DFT results

## Ge5Si3 (R3m), +3% biaxial strain in the (0001) plane
Tersoff (force field) results
energy relative to the unstrained cell: 22.54 meV/atom
mean in-plane stress, positive in tension: 5.311 GPa

## IrCu (P6̄m2, No. 187)
SevenNet-0 (machine-learned potential) results
bulk modulus: 262 GPa

## TaW₃Mo₂ (Cm, No. 8)
EAM (force field) results
volume: 16.2 Å³/atom

## InCrBr3 (P21/c), -0.5% biaxial strain in the (001) plane
LDA results
largest spin moment on one atom: 4.058 μB

## CoNiGeSi (Pm, No. 6), +2% uniaxial strain parallel to [001]
PBEsol results
density of states within about 0.2 eV of the Fermi level: 0.371 states/eV per atom
energy relative to the unstrained cell: 2.203 meV/atom
uniaxial stress, positive in tension: 3.209 GPa

## ordered MoS₀.₅Te₁.₅ (Imm2, No. 44), biaxial ε∥ = +0.5%, (010) plane
r²SCAN+rVV10 results
lattice constant a: 3.460 Å
lattice constant b: 28.21 Å
lattice constant c: 5.967 Å
density: 6.920 g/cm³
mean distance to the nearest neighbour: 2.621 Å
shortest distance from Te to its first shell of neighbours: 2.702 Å

## SrBiTe₂F, two-dimensional structure
LDA results
ionization potential: 5.47 eV

## Cs2KHoCl6 (Fm-3m)
HSE06 results
theoretical band gap: 5.83 eV

## PtNi3Si8 (Cmmm)
PBEsol results
volume: 13.8 Å³/atom

## B20 manganese silicide (P2₁3, No. 198), +1.6% uniaxial strain parallel to [111]
LDA results
density of states within about 0.2 eV of the Fermi level: 0.928 states/eV per atom
spin polarisation near the Fermi level: -9.84 %
largest spin moment on one atom: 0.685 μB
energy relative to the unstrained cell: 3.129 meV/atom
uniaxial stress, positive in tension: 6.013 GPa
expt.: unstrained MnSi (cubic B20, P213): ordered moment 0.4 μB (for Mn, 0 K)

## InGaN2 (P3m1), -3% uniaxial strain along [11-20]
PBEsol results
volume: 13.2 Å³/atom

## HfSn₃O₈ (Pm, No. 6)
PBEsol results
mean distance from the Sn site to its 5 nearest neighbours: 2.062 Å

## YScB2N4 (Cm)
r2SCAN results
density: 3.587 g/cm³
mean distance to the nearest neighbour: 1.661 Å
lattice constant a: 12.12 Å
lattice constant b: 2.857 Å
lattice constant c: 6.380 Å
β of the conventional cell: 117.6 °

## Ti₃CN₂ (P3̄m1, No. 164)
PET-OMAD-S (machine-learned potential) results
volume: 9.5 Å³/atom

## CoPtNi6 (Fm-3m)
PET-OMat-S (machine-learned potential) results
lowest optical phonon at the zone centre (negative if imaginary): 107.8 cm⁻¹

## Mn₆AlGaC₂ (Fm3̄m, No. 225), nonmagnetic calculation
PBE results
volume: 10.9 Å³/atom